* SrAg2SiS3Se (P1, triclinic): MACE-MPA-0+D3(BJ) (machine-learned potential) E_f -0.9 eV per atom
* full-Heusler Co2MnGa: rVV10 E_f -0.2 eV per atom; vs experiment: formation enthalpy -120 kJ/mol (powder, 298 K, high-temperature direct synthesis calorimetry)
* Na4C4P3N (Amm2, orthorhombic): r2SCAN E_f 0.3 eV per atom
* SrHOCl (P3m1, trigonal): optB88-vdW E_f -2.4 eV per atom
* RbKS5 (Cm): PBEsol E_f -0.6 eV per atom
* BiSbO4 (Cmc2_1, orthorhombic): WC (remark: doubtful: it includes the strain energy of another functional's geometry) E_f -1.4 eV per atom
* C12H12Cl12 (P-1, triclinic): optPBE-vdW (remark: doubtful: it includes the strain energy of another functional's geometry) E_f -0.2 eV per atom
* Ta2Mo3 (I4/mmm, tetragonal): PBEsol E_f -0.2 eV per atom
* SrCu2Se2 (C2/c, monoclinic): r2SCAN (remark: doubtful: it includes the strain energy of another functional's geometry) E_f -1.0 eV per atom
* MgMnRh2 (Fm-3m, cubic): BLYP (remark: not the ground state) E_f -0.4 eV per atom
* In4BPAs4 (Imm2, orthorhombic): SevenNet-0 (machine-learned potential) E_f 0.0 eV per atom
* NiAuIn4 (P4/mmm, tetragonal): LDA (remark: doubtful: it includes the strain energy of another functional's geometry) E_f -0.2 eV per atom
* TiScBr6 (R-3, rhombohedral): optB88-vdW E_f -1.9 eV per atom
* C5N4 (R3c, rhombohedral): PET-MAD-S 1.6+D3(BJ) (machine-learned potential) E_f 0.7 eV per atom
* Pb6S3SeTe2 (Cm, monoclinic): r2SCAN (remark: doubtful: it includes the strain energy of another functional's geometry) E_f -0.5 eV per atom
* Sr2Pt3AuPb4 (P-4m2, tetragonal): SCAN (remark: doubtful: it includes the strain energy of another functional's geometry) E_f -0.6 eV per atom